First-principles data

ordered In0.75Al0.25Sb in No. 42 was studied in r2SCAN, where its calculated band gap equals 0.50 eV.
Hf4Zr2FeAs2 in No. 38 (uniaxial strain ∥ [010]: -1%) was studied in SOGGA, where its density of states within about 0.2 eV of the Fermi level equals 0.876 states/eV per atom, its energy relative to the unstrained cell equals 1.211 meV/atom and its uniaxial stress, positive in tension equals -1.786 GPa.
Within HSE06, MgCdZnPbS4 in No. 82 is found to have a calculated smallest direct gap of 3.161 eV.
When unstrained AlN (P63mc) is measured, the refractive index is 2.15 (infrared). rock-salt aluminum nitride (uniaxial strain ∥ [001]: +0.75%) was studied in HSE06+BSE, where its refractive index at 589 nm with excitons equals 2.367.
Within GW (G₀W₀@HSE06), Ag3GeF7 in No. 160 is found to have a calculated band gap of 3.98 eV.
C3H3N7O3 in No. 2 (+1.6% equibiaxial strain in (100), other strain components zero) was studied in PET-MAD-S 1.6+D3(BJ) (machine-learned potential), where its energy relative to the unstrained cell equals 0.492 meV/atom and its mean in-plane stress, positive in tension equals 0.413 GPa.
Within rVV10, C4H6O2 in P21/c is found to have a calculated band gap of 3.37 eV.
In experiments on La (Fm-3m) at ambient pressure, the volume is 37.13 Å³/atom (diffraction). La in Im-3m (at 2 GPa) was studied in MS2, where its volume equals 34.1 Å³/atom.
chromium(II) oxide in No. 131 was studied in PBEsol, where its largest spin moment on one atom equals 3.019 μB, its magnetocrystalline anisotropy (positive for an easy axis) equals -0.087 meV/atom, its magnetocrystalline anisotropy per volume (positive for an easy axis) equals -1.284 MJ/m³ and its orbital moment of the most magnetic element equals -0.014 μB.
SnSbAs2 in No. 160 was studied in rVV10, where its volume equals 27.7 Å³/atom.
Within PBEsol, Zr2CN in C2/m is found to have a density of states within about 0.2 eV of the Fermi level of 0.252 states/eV per atom.
ordered Sc4As0.5P0.5Bi3 in No. 71 (+1% equibiaxial strain in (100), other strain components zero) was studied in r2SCAN, where its density of states within about 0.4 eV of the Fermi level equals 0.218 states/eV per atom, its energy relative to the unstrained cell equals 2.359 meV/atom and its mean in-plane stress, positive in tension equals 1.580 GPa.
Within r2SCAN, LiCa2AgP2 in P-6m2 (remark: without LO-TO splitting) is found to have a highest zone-center phonon frequency of 441 cm-1.
SrCu in Pm-3m was studied in PBEsol, where its longitudinal speed of sound in a polycrystal equals 3.437 km/s, its transverse speed of sound in a polycrystal equals 1.940 km/s and its elastic Debye temperature equals 219.3 K.
Within EAM (force field), Fe2CoPt in No. 187 is found to have a lowest optical phonon at the zone centre (negative if imaginary) of 54.41 cm⁻¹.
K3VTe4 in I-43m was studied in GW (G₀W₀@r2SCAN), where its calculated band gap equals 1.95 eV.
Within HSE06, In5Ga2N7 in No. 160 is found to have a calculated band gap of 0.89 eV.
Within TM, K4NiPdS4 in No. 12 (biaxially strained by -1.2% in the (001) plane) is found to have a calculated smallest direct gap of 1.135 eV.
Ga7P2As2Sb3 in No. 160 was studied in PET-OMat-S (machine-learned potential), where its volume equals 25.5 Å³/atom.
Within r2SCAN, Bi8Te3 in R-3m (at 2 GPa) is found to have a volume of 34.1 Å³/atom.
Within r2SCAN+SOC, MgTiAg4 in No. 65 (uniaxial strain ∥ [100]: +1.5%) is found to have a density of states within about 0.2 eV of the Fermi level of 0.454 states/eV per atom.
Within BEEF-vdW, TiCo in No. 221 (uniaxial strain ∥ [111]: -2.4%) (remark: doubtful) is found to have a largest spin moment on one atom of 0.960 μB.
CrCoNi6 in No. 139 was studied in r2SCAN, where its net magnetic moment equals 0.60 μB/atom.
RaSr2RhO5 in No. 71 was studied in r2SCAN, where its formation energy equals -2.38 eV/atom.
ordered MoReS1.5Te2.5 in No. 156 was studied in rVV10, where its formation energy equals -0.16 eV/atom.
NbRuCoPt in No. 47 (biaxially strained by +3% in the (001) plane) was studied in BEEF-vdW, where its volume equals 14.8 Å³/atom.
C6H3Cl3 in No. 15 (biaxially strained by -2.4% in the (001) plane) was studied in G0W0+BSE, where its binding energy of the lowest direct exciton equals 1.838 eV and its refractive index at 589 nm with excitons equals 1.768.
Within PET-MAD-S 1.6 (machine-learned potential), ordered PbSe0.75Te0.25 in No. 160 is found to have a formation energy of -0.46 eV/atom.
MnAu6Cd in No. 12 was studied in r2SCAN, where its net magnetic moment equals 0.55 μB/atom.
Be2CuAlTe4 in No. 121 was studied in r2SCAN, where its volume equals 25.0 Å³/atom.
Cu2Ni in P-3m1 was studied in HSE06, where its density of states within about 0.2 eV of the Fermi level equals 0.394 states/eV per atom and its mean Fermi velocity equals 7.063 10⁵ m/s.
PdCo2Pt5Ni2 in P2/m (+1% uniaxial strain along [100]) was studied in r2SCAN, where its longest distance from Ni to its first shell of neighbours equals 2.769 Å and its mean transverse strain equals -0.269 %.